Simulation summary

BaAs [P-62m, no. 189] by SCAN → theoretical band gap 0.60 eV
FePd2Zn [P4/mmm], (110) surface, 3.9 Å film by HSE06 → theoretical band gap 0.00 eV
Be2AsN3 [Cmc21, no. 36] by HSE06 → theoretical band gap 5.13 eV
LaPtAuAl2 [P4/nmm], (100) surface, 8.7 Å film by HSE06 → theoretical band gap 0.00 eV
NbW3Mo6 [P21/m, no. 11] by r2SCAN → theoretical band gap 0.00 eV
YScRhPt [P4mm, no. 99], (110) slab, thickness t = 7.0 Å by EV93 → theoretical band gap 0.00 eV
FeCo2Ni2 [Cm] by PBEsol → theoretical band gap 0.00 eV
CdSnO3 [P21/m, no. 11], (010) slab, thickness t = 9.8 Å by r2SCAN → theoretical band gap 1.29 eV; vs experimental value: bulk CdSnO3 (Pnma): band gap 3.0 eV (powder)
MnNi5 [Cmmm, no. 65] by PBEsol → theoretical band gap 0.00 eV
Sc3MnAl3Si2 [P-62m], (10-10) surface, 22.8 Å film by HSE06 (remark: not the ground state) → theoretical band gap 0.00 eV
FrInO2 [I-42d] by HSE06 → theoretical band gap 3.14 eV
InSb2S4F [C2/m, no. 12] by HSE06+D3(BJ) → theoretical band gap 1.90 eV
CdZn2S3 [P31m], (10-10) surface, 5.8 Å film by r²SCAN+D3(BJ)-ATM → theoretical band gap 2.74 eV
Cu3AgIn4Te8 [Cm, no. 8] by PBEsol → theoretical band gap 0.00 eV
Hf5TaC6, (010) film, about 15 Å thick ({110} on the underlying cubic axes), with Ge for the outermost C by r2SCAN → theoretical band gap 0.00 eV
VMo2 [I4/mmm, no. 139] by HSE06 → theoretical band gap 0.00 eV
Y2Pt2In3 [C2/m], (001) surface, 13.6 Å film by HSE06 → theoretical band gap 0.00 eV
WMo2NbC4 [Imm2, no. 44] by OFR2 → theoretical band gap 0.00 eV
SrPt2ZnGe [I-4m2, no. 119] by PBEsol → theoretical band gap 0.00 eV
TiIrAu [C2/m, no. 12], (100) slab, thickness t = 13.1 Å by optB88-vdW → theoretical band gap 0.00 eV
RbPtO6I [P312, no. 149], (11-20) slab, thickness t = 10.4 Å by PBEsol → theoretical band gap 0.88 eV
CeRhPb [P-62m] by HSE06 → theoretical band gap 0.00 eV
Fe4PdNi5 [Pmmm], (110) surface, 6.1 Å film by r2SCAN → theoretical band gap 0.00 eV
AgGa2Al3 [C2/m, no. 12], (010) slab, thickness t = 4.3 Å by HSE06 → theoretical band gap 0.00 eV